crystal & symmetry & system & method & remark & result & lab value \\
\hline
La2Pt2Ga3Ge3 & C2 & - & SevenNet-l3i5 (machine-learned potential) & - & volume per atom 21 Å³/atom & - \\
Sr$_{4}$Ca$_{3}$ & - & (110)-oriented film, ~10 Å thick ({110} of the parent cubic lattice) & BEEF-vdW & - & mean density of states in a window of roughly ±0.2 eV centred on E$_{F}$ 1.377 states/eV per atom & - \\
ordered Hf$_{0.5}$Zr$_{0.5}$S$_{1.25}$Te$_{0.75}$ & P1 & neutral Te-on-S antisite (TeS) (site 4 of 5), simulation box of 24 atoms & rev-vdW-DF2 & - & mean density of states in a window of roughly ±0.4 eV centred on E$_{F}$ 0.194 states/eV per atom & - \\
Ba4GeBr4 & C2/m & (110) surface, 13.5 Å film & GAM & doubtful: it includes the strain energy of another functional's geometry & surface energy γ 0.4 J/m² & - \\
Zn$_{3}$S$_{2}$Te (11$\bar{2}$0) surface & P3m1 & 7.9 Å thick layer & HSE06 & - & surface energy γ 0.2 J/m² & - \\
Rb$_{2}$PtAs$_{2}$ & C2/c & neutral Li in an interstitial position (Li$_{i}$), simulation box of 30 atoms & MVS & - & net μ$_{spin}$ per cell 1 μ_B; highest spin moment of any atom 0.266 μ_B & - \\
Al$_{6}$N$_{2}$P$_{3}$As & Cm & Ga replacing Al (GaAl) (site 6 of 6), 1 of 18 replaced & r²SCAN & - & substitution energy E$_{sub}$ 0.8 eV & - \\
Fe$_{6}$PdNi$_{5}$ & Cmmm & - & HSE12s & doubtful: the cells may be in different spin or electronic states, so their differences needn't come from the stated change & net magnetic moment μ 1.9 Bohr magnetons per atom & - \\
FePtCu2 & I-4m2 & neutral Pt-on-Cu antisite (site 1 of 2), 32-atom cell & r²SCAN & doubtful & net μ$_{spin}$ per cell 29.27 μ_B & - \\
TaRh2Zn & I4/mmm & (100) surface, 6.1 Å film & BLYP & - & mean density of states in a window of roughly ±0.2 eV centred on E$_{F}$ 1.005 states/eV per atom & - \\
ZrCr$_{2}$Al$_{4}$ (101) surface & I4/mmm & 3.9 Å thick layer & r²SCAN & - & mean density of states in a window of roughly ±0.2 eV centred on E$_{F}$ 0.566 states/eV per atom & - \\
MoFe$_{2}$Pt$_{3}$ & P4/mmm & - & PET-OMat-S (machine-learned potential) & - & volume per atom 14 Å³/atom & - \\
Hf$_{4}$NbZn$_{5}$ (101) surface & P4/mmm & 13.0 Å thick layer & r²SCAN & - & electron work function 4.0 eV & - \\
CsI$_{2}$F & P4/mmm & - & r2SCAN+rVV10 & - & electron effective mass m* 0.34 m_0 & - \\
silicon monotelluride (SiTe) & - & Al replacing Si (AlSi) in a sheet, 1 of 18 replaced & r2SCAN+D3(BJ)-ATM & doubtful & substitution energy E$_{sub}$ -0.6 eV & - \\
Ba$_{2}$CoNaN & P4/mmm & - & AM05 & - & mean density of states in a window of roughly ±0.4 eV centred on E$_{F}$ 0.598 states/eV per atom & - \\
L12 Pt3In & Pm-3m & - & r²SCAN & - & mean density of states in a window of roughly ±0.4 eV centred on E$_{F}$ 0.681 states/eV per atom & - \\
InGaSbAlAs$_{4}$ & I$\bar{4}$ & - & TM & doubtful: it includes the strain energy of another functional's geometry & ΔE$_{f}$ 0.0 eV atom⁻¹ & - \\
NbAu$_{2}$ & P6/mmm & Mo replacing Nb (MoNb), 1 of 9 replaced & r2SCAN+SOC & - & mean density of states in a window of roughly ±0.4 eV centred on E$_{F}$ 0.422 states/eV per atom & - \\
ordered Pb$_{3}$SnSe$_{1.5}$Te$_{2.5}$ & Amm2 & neutral Se-on-Pb antisite (SePb) (next to 5 Se and 1 Te), supercell size: 32 atoms, reference: pure elements & r²SCAN & - & ΔE$_{f}$ 2.5 eV & - \\
disodium peroxide (NaO) & Cmce & (110) surface plane, 6.4 Å thick layer & r2SCAN+D3(BJ)-ATM & - & surface energy γ 0.8 J/m² & - \\
ordered MnSi$_{0.75}$Ge$_{0.25}$ & R3 & - & PBEsol & - & mean density of states in a window of roughly ±0.4 eV centred on E$_{F}$ 0.775 states/eV per atom; near-E$_{F}$ spin polarization -20.52 %; highest spin moment of any atom 1.066 μ_B; formation energy referenced to the P213 phases of MnSi and MnGe 15.23 meV per atom & - \\
ordered In$_{0.75}$Al$_{0.25}$As & P$\bar{4}$m2 & neutral As vacancy (VAs) (next to 2 Al and 2 In), simulation box of 32 atoms & HSE06 & - & calculated largest gap near E$_{F}$ 0.640 eV; calculated E$_{LUMO}$ − E$_{HOMO}$ 0.000 eV & - \\
strontium hafnium oxide (SrHfO$_{3}$) & Pnma & Bi replacing Hf (BiHf), 1 of 8 replaced & HSE06 & - & calculated largest gap near E$_{F}$ 2.440 eV; calculated E$_{LUMO}$ − E$_{HOMO}$ 0.000 eV & SrHfO3 (Pnma): band gap 6.1 eV (film, spectroscopic ellipsometry) \\
MnPd$_{5}$S & P4/mmm & Mg replacing Mn (MgMn), 1 of 4 replaced & BLYP & - & mean density of states in a window of roughly ±0.4 eV centred on E$_{F}$ 0.430 states/eV per atom; near-E$_{F}$ spin polarization 11.31 %; net μ$_{spin}$ per cell 14.56 μ_B; highest spin moment of any atom 4.219 μ_B & - \\
InGaTe$_{3}$ (100) surface & C2 & 12.8 Å thick layer & MS1 & - & electron affinity 4.5 eV & - \\
Sr$_{2}$NiPt$_{5}$Ga$_{8}$ & I4/mmm & close dopant pair & GAM & doubtful: it includes the strain energy of another functional's geometry & pair interaction energy (negative = attractive) 0.131 eV & - \\
Cs2NaCoF6 & R-3m & - & r²SCAN & - & length of lattice vector a 6.257 Å; c lattice constant 30.01 Å & a = 6.23, c = 30.32 Å (powder, X-ray diffraction) \\
Ag4CdGe2S7 & Cc & Pd substituting for Ag (site 4 of 4), 1 in 8 & r²SCAN & - & calculated largest gap near E$_{F}$ 0.552 eV; calculated E$_{LUMO}$ − E$_{HOMO}$ 0.552 eV & - \\
half-Heusler ZrPdGe & - & Hf replacing Zr (HfZr), 1 of 8 replaced & LC-ωPBE & - & calculated largest gap near E$_{F}$ 4.495 eV; calculated E$_{LUMO}$ − E$_{HOMO}$ 4.495 eV & - \\
BaAu$_{2}$Sn & R$\bar{3}$m & - & r2SCAN+SOC & - & mean density of states in a window of roughly ±0.4 eV centred on E$_{F}$ 0.441 states/eV per atom & - \\
Mg$_{2}$Rh$_{2}$Al & P4/mbm & - & r2SCAN+rVV10 & - & calculated band-gap energy 0.0 eV & - \\